Computed values

Compound  Symmetry  Case  Method  Remark  Result  measured
hexagonal NbLiO₂  P6₃/mmc  Ir dopant on a Li site, Ir doping level: 5.56%  r2SCAN  -  a 2.914 Å; c-axis length 10.56 Å; mean distance between the dopant and its 6 nearest neighbours 2.255 Å; change in average atomic volume 1.888 %  -
In2Ge2O7  Fd-3m  Cu substituting for Ge, 1 in 8  r2SCAN  -  a 9.742 Å; mean distance between the dopant and its 6 nearest neighbours 1.924 Å; change in average atomic volume 0.108 %  -
rhombohedral GaIn₃P₂As₂  R3m  N dopant on a P site (site 4 of 4), 1 of 12 replaced  r2SCAN  -  a 4.139 Å; c-axis length 81.40 Å; mean distance between the dopant and its 4 nearest neighbours 2.239 Å; change in average atomic volume -2.031 %  -
rhombohedral perovskite CrLaO₃  -  Ba dopant on a La site, 1 of 8 replaced  r2SCAN  -  a 5.524 Å; c-axis length 13.34 Å; mean distance between the dopant and its 9 nearest neighbours 2.765 Å; change in average atomic volume 0.108 %  -
tetragonal MnCr₄AgSe₈  I4̄m2  S dopant on a Se site (next to 3 Cr and 1 Mn), 1 of 16 replaced  r2SCAN  -  a 7.518 Å; c-axis length 10.62 Å; mean distance between the dopant and its 4 nearest neighbours 2.459 Å; change in average atomic volume -0.923 %  -
rhombohedral Sb₄SSeTe₄  R3m  As dopant on a S site, 1 of 4 replaced  r2SCAN+D3(BJ)  -  a 4.164 Å; c-axis length 59.81 Å; mean distance between the dopant and its 6 nearest neighbours 2.924 Å; change in average atomic volume -0.781 %  -
cubic NiInSb  F4̄3m  -  r2SCAN  -  a 6.218 Å; crystallographic density D_x 8.159 g/cm^3; ⟨d_NN⟩ 2.692 Å; shortest interatomic distance 2.692 Å  -
Ta₂ZrHfSe₈  -  2D slab  r2SCAN  -  a 3.634 Å; unit-cell parameter b 12.65 Å; vertical distance between the top and bottom atoms 3.272 Å  -
tetragonal Ti₂Hf₂CN₃  P4/mmm  Si dopant on a C site, 1 of 4 replaced  r2SCAN  -  a 4.450 Å; c-axis length 4.507 Å; mean distance between the dopant and its 6 nearest neighbours 2.378 Å; change in average atomic volume 3.364 %  -
tetragonal NbTaTi₂C₄  I4/mmm  Si dopant on a C site (next to 2 Nb, 2 Ta and 2 Ti), 1 of 16 replaced  r2SCAN  -  a 4.473 Å; c-axis length 8.849 Å; mean distance between the dopant and its 6 nearest neighbours 2.368 Å; change in average atomic volume 3.451 %  -
rhombohedral Ru₃Ta₂Si₂  R3m  -  r2SCAN  -  a 4.236 Å; c-axis length 20.67 Å  -
monoclinic CuScBaSe₃  P2₁/m  -  HSE06  -  a 8.500 Å; unit-cell parameter b 4.058 Å; c-axis length 9.157 Å; crystallographic density D_x 5.314 g/cm^3; ⟨d_NN⟩ 2.686 Å; lattice angle β of the conventional cell 107.2 °  -
rhombohedral Rh₂BaSb  R3̄m  Ge dopant on a Sb site, 1 of 8 replaced  r2SCAN  -  a 4.490 Å; c-axis length 16.83 Å; mean distance between the dopant and its 6 nearest neighbours 2.564 Å; change in average atomic volume -1.003 %  -
Hf2Sn  -  (001) film, about 14 Å thick  PBEsol  -  a 3.638 Å; ⟨d_NN⟩ 2.995 Å; vertical distance between the top and bottom atoms 12.51 Å  -
tetragonal Cu₂AgAu₃  P4/mmm  -  r2SCAN  -  a 2.889 Å; c-axis length 11.13 Å; crystallographic density D_x 14.76 g/cm^3; ⟨d_NN⟩ 2.713 Å; shortest interatomic distance 2.676 Å  -
tetragonal SnCa₄Te₅  I4/mmm  Sr dopant on a Ca site (site 1 of 2), Sr doping level: 12.5%  r2SCAN  -  a 4.536 Å; c-axis length 32.24 Å; mean distance between the dopant and its 6 nearest neighbours 3.240 Å; change in average atomic volume 1.462 %  -
Y4AuAl3  P4/mmm  -  r2SCAN  -  a 3.606 Å; c-axis length 14.41 Å; crystallographic density D_x 5.613 g/cm^3; ⟨d_NN⟩ 3.110 Å; shortest interatomic distance 3.099 Å  -
Cd4Zn4Se7Te  Pm  Au substituting for Zn (site 4 of 4), 1 in 8  r2SCAN  -  a 7.290 Å; unit-cell parameter b 4.231 Å; c-axis length 14.03 Å; mean distance between the dopant and its 4 nearest neighbours 2.602 Å; change in average atomic volume 0.584 %  -
monoclinic Al₂Ag₂STe₃  C2  -  r2SCAN  -  a 12.99 Å; unit-cell parameter b 6.286 Å; c-axis length 6.159 Å  -
orthorhombic La₅Ge₂Sb  Fmmm  In dopant on a Ge site (site 2 of 2), 1 of 8 replaced  r2SCAN  -  a 11.90 Å; unit-cell parameter b 11.91 Å; c-axis length 13.93 Å; mean distance between the dopant and its 9 nearest neighbours 3.300 Å; change in average atomic volume -0.200 %  -
trigonal V₃NbTa₄C₄  P3m1  -  r2SCAN  -  a 3.046 Å; c-axis length 19.12 Å  -
double perovskite PtCoLa₂O₆  -  -  r2SCAN  -  a 5.557 Å; unit-cell parameter b 5.717 Å; c-axis length 9.651 Å  a = 5.574, b = 5.669 Å (130 K, time-of-flight neutron powder diffraction, on the paper's own axes)
CaPdAs2  P21/m  P substituting for As (4-fold site), 1 in 16  r2SCAN  -  a 4.278 Å; unit-cell parameter b 4.679 Å; c-axis length 8.548 Å; mean distance between the dopant and its 4 nearest neighbours 2.421 Å; change in average atomic volume -0.657 %  -
hexagonal Sn₃Hf₅  P6₃/mcm  -  r2SCAN  -  a 8.403 Å; c-axis length 5.712 Å  a = 8.391, c = 5.823 Å (diffraction)
Ca2BiAs  P4/mmm  -  r2SCAN  -  a 3.586 Å; c-axis length 8.415 Å; crystallographic density D_x 5.588 g/cm^3; ⟨d_NN⟩ 3.196 Å; shortest interatomic distance 3.086 Å  -
orthorhombic GaZn₂Ti₃  Cmmm  -  r2SCAN  -  a 4.005 Å; unit-cell parameter b 12.02 Å; c-axis length 3.806 Å; crystallographic density D_x 6.237 g/cm^3; ⟨d_NN⟩ 2.753 Å; shortest interatomic distance 2.749 Å  -
A15 AuTa₃  -  Zr dopant on an Au site, 1 of 8 replaced  r2SCAN  -  a 5.227 Å; mean distance between the dopant and its 12 nearest neighbours 2.931 Å; change in average atomic volume 0.933 %  -
V2W5Mo5  C2/m  -  r2SCAN  -  a 13.28 Å; unit-cell parameter b 4.425 Å; c-axis length 7.669 Å  -
trigonal Nb₄Ta₂C₃N₃  P3̄m1  S dopant on a N site (next to 6 Ta), 1 of 12 replaced  r2SCAN  -  a 3.164 Å; c-axis length 15.61 Å; mean distance between the dopant and its 6 nearest neighbours 2.498 Å; change in average atomic volume 2.045 %  -
trigonal Cd₂SeTe  P3m1  I dopant on a Te site, 1 of 9 replaced  r2SCAN  -  a 4.511 Å; c-axis length 7.371 Å; mean distance between the dopant and its 4 nearest neighbours 3.071 Å; change in average atomic volume 1.496 %  -
hexagonal Co₁₂Mo₂WTa  P6̄m2  Nb dopant on a Mo site, 1 of 6 replaced  r2SCAN  -  a 5.081 Å; c-axis length 8.183 Å; mean distance between the dopant and its 12 nearest neighbours 2.566 Å; change in average atomic volume 0.294 %  -
triclinic Sn₃Si₅C₆Ge₂  P1  Sb dopant on a Si site (site 5 of 5), 1 of 10 replaced  r2SCAN  doubtful: the cells may differ in a second way, such as a distortion that only some of them made, so their differences needn't come from the stated change  a 3.352 Å; unit-cell parameter b 6.541 Å; c-axis length 11.84 Å; mean distance between the dopant and its 4 nearest neighbours 2.445 Å; change in average atomic volume 5.355 %  -